First-principles data

Within r2SCAN, rhombohedral AcAgAlNbO6 in R3, rhombohedral is found to have a mean atomic volume of 12 Å3/atom. monoclinic In2MoO6 in P2/c, monoclinic was studied in r2SCAN, where its mean atomic volume equals 12 Å3/atom. Within r2SCAN, cubic Th3HfO8 in Pm-3m, cubic is found to have a mean atomic volume of 14 Å3/atom. Zn24ScMo7O40 in P3 (no spin) was studied in r2SCAN, where its mean atomic volume equals 12 Å3/atom. Within r2SCAN, CrB-type scandium monosilicide in Cmcm, orthorhombic is found to have a mean atomic volume of 18 Å3/atom. Within r2SCAN, MgNb2N4 in P41212 is found to have a mean atomic volume of 12 Å3/atom. Within r2SCAN, monoclinic Ag2TaSbO6 in C2/m, monoclinic is found to have a mean atomic volume of 14 Å3/atom. Within r2SCAN, cubic Mn3RuN in Pm-3m, cubic is found to have a mean atomic volume of 12 Å3/atom. monoclinic Ag3RuCl6 in C2, monoclinic was studied in r²SCAN+rVV10, where its mean atomic volume equals 23 Å3/atom. Na(H2S)(SeH) in C2/m was studied in r²SCAN+rVV10, where its mean atomic volume equals 23 Å3/atom. Cs3Na2Al3TiF18 in Cm was studied in r2SCAN, where its mean atomic volume equals 18 Å3/atom. tetragonal Co2Rh3Be2Al2 in I4/mmm, tetragonal was studied in r2SCAN, where its mean atomic volume equals 12 Å3/atom. Within r²SCAN+rVV10, NiAs-type chromium(II) selenide is found to have a mean atomic volume of 19 Å3/atom. When it is measured, the volume is 17.97 Å³/atom (diffraction). Within HSE06, monoclinic Ti3SiO8 in P2_1/c, monoclinic is found to have a mean atomic volume of 10 Å3/atom. Within r²SCAN+U, monoclinic MgTi3O4 in C2/m, monoclinic is found to have a mean atomic volume of 11 Å3/atom. Within r²SCAN+rVV10, triclinic Cu2SnPS4F in P-1, triclinic is found to have a mean atomic volume of 20 Å3/atom.